Simulation summary

Formula; Symmetry; System; experimental value; Method; Remark; Result
LaSn2BiO6; R-3; +1.5% uniaxial strain along [11-20], other dimensions held; -; HSE06@PBE; -; theoretical smallest valence-to-conduction band gap at the same k-point 2.387 eV
Ga2AlPAs2; P3m1; -; -; Hartree-Fock; -; theoretical smallest valence-to-conduction band gap at the same k-point 7.679 eV
Ga4Si2TeSe; I-4; P = 4 GPa; -; GLLB-SC; -; theoretical smallest valence-to-conduction band gap at the same k-point 1.460 eV
SbF3; Ama2; -; -; evGW0@PBEsol; -; "theoretical smallest valence-to-conduction band gap at the same k-point 7.667 eV; median ħω of optical transitions 10.86 eV"
GeSSe; P2; -; -; r²SCAN+D3(BJ); -; theoretical smallest valence-to-conduction band gap at the same k-point 0.296 eV
AuInSnTe4; I-4; -; -; HSE06; -; "theoretical smallest valence-to-conduction band gap at the same k-point 0.923 eV; directionally averaged hole effective mass (harmonic mean) 0.181 m_e"
CsRb2Au3Sb2; R-3m; -; -; HSE06; -; "theoretical smallest valence-to-conduction band gap at the same k-point 1.685 eV; median ħω of optical transitions 3.777 eV"
ordered Cd0.4Mg0.6Se; I-4m2; -; -; r²SCAN0; -; theoretical smallest valence-to-conduction band gap at the same k-point 3.438 eV
AgTlBr2Cl2; Cm; -; -; r²SCAN+D3(BJ); -; theoretical smallest valence-to-conduction band gap at the same k-point 0.999 eV
C7H10O5; P1; P = 1 GPa; -; HSE06+D3(BJ); -; theoretical smallest valence-to-conduction band gap at the same k-point 6.633 eV
LiCu2AgZrSe4; P-42m; -; -; HSE06; -; theoretical smallest valence-to-conduction band gap at the same k-point 2.707 eV
PbHfS3; R-3; -; -; HSE06; -; "theoretical smallest valence-to-conduction band gap at the same k-point 2.505 eV; median ħω of optical transitions 5.028 eV"
K3Mg2F7; I4/mmm; biaxial ε_∥ = -2%, (001) plane; -; r2SCAN; -; theoretical smallest valence-to-conduction band gap at the same k-point 8.063 eV
Lu2CS; R-3m; -; -; HSE06; doubtful; theoretical smallest valence-to-conduction band gap at the same k-point 0.829 eV
Cs2SnF6; Fm-3m; -; -; HSE06@PBE; -; theoretical smallest valence-to-conduction band gap at the same k-point 8.127 eV
Ge2S3H2; R-3; P = 3 GPa; -; HSE06+D3; -; theoretical smallest valence-to-conduction band gap at the same k-point 3.443 eV
C7H7N5O2S; P-1; P = 6 GPa; -; HSE06+D3(BJ); -; theoretical smallest valence-to-conduction band gap at the same k-point 4.420 eV
C6H15N3O7; P21; -; -; HISS; -; theoretical smallest valence-to-conduction band gap at the same k-point 6.271 eV
CO2; P42/mnm; -; -; PBE0; -; theoretical smallest valence-to-conduction band gap at the same k-point 10.71 eV
C6H2B2Cl2O4; P-1; P = 4 GPa; -; r²SCAN+D3(BJ); -; theoretical smallest valence-to-conduction band gap at the same k-point 3.595 eV
BaPtO3; Cmcm; -; -; r²SCAN0; -; theoretical smallest valence-to-conduction band gap at the same k-point 3.420 eV
AgVO3; C2/m; -; -; HSE06; -; "theoretical smallest valence-to-conduction band gap at the same k-point 2.974 eV; median ħω of optical transitions 6.736 eV"
CuPN2; I-42d; -0.8% biaxial strain in the (100) plane; -; QSGW; -; theoretical smallest valence-to-conduction band gap at the same k-point 4.275 eV
Hf4SnS4Se6; P3m1; ε_[1-100] = +3%, uniaxial; -; HSE06; -; theoretical smallest valence-to-conduction band gap at the same k-point 1.674 eV
K2SrCd2Te4; C2/m; (010) biaxial strain, ε_∥ = -2.4%, ε_⊥ = 0; -; r2SCAN; -; theoretical smallest valence-to-conduction band gap at the same k-point 1.646 eV
InAl3As2P2; P3m1; -1% uniaxial strain along [11-20]; -; DD-PBE0; -; theoretical smallest valence-to-conduction band gap at the same k-point 2.239 eV
LiBiO2; P21/m; -; -; HSE06+D3(BJ); -; theoretical smallest valence-to-conduction band gap at the same k-point 3.326 eV
ordered Mg0.5Hg0.5Te; Pmn21; ε_[010] = +0.75%, uniaxial; -; HSE06; -; "theoretical smallest valence-to-conduction band gap at the same k-point 1.311 eV; directionally averaged hole effective mass (harmonic mean) 0.434 m_e; energy difference ΔE with respect to the unstrained lattice 0.236 meV per atom; uniaxial stress σ (positive in tension) 0.293 GPa"
C7H5Br2NO2; P-1; ε_[001] = -3%, uniaxial; -; optB86b-vdW; -; theoretical smallest valence-to-conduction band gap at the same k-point 2.708 eV
tetradymite-type Bi2Se2Te; -; ε_[0001] = +2.4%, uniaxial; unstrained Bi2Se2Te (alloy, R-3m): band gap = 0.25 eV (ARPES at 10-80 K); HSE06+D3; -; "theoretical smallest valence-to-conduction band gap at the same k-point 1.515 eV; median ħω of optical transitions 3.061 eV; energy difference ΔE with respect to the unstrained lattice 1.186 meV per atom; uniaxial stress σ (positive in tension) 0.471 GPa"
K2ZnCdAs2; P-4m2; -; -; HSE06; -; theoretical smallest valence-to-conduction band gap at the same k-point 0.844 eV
Ag3AuO6; P1; -; -; r2SCAN; -; theoretical smallest valence-to-conduction band gap at the same k-point 0.861 eV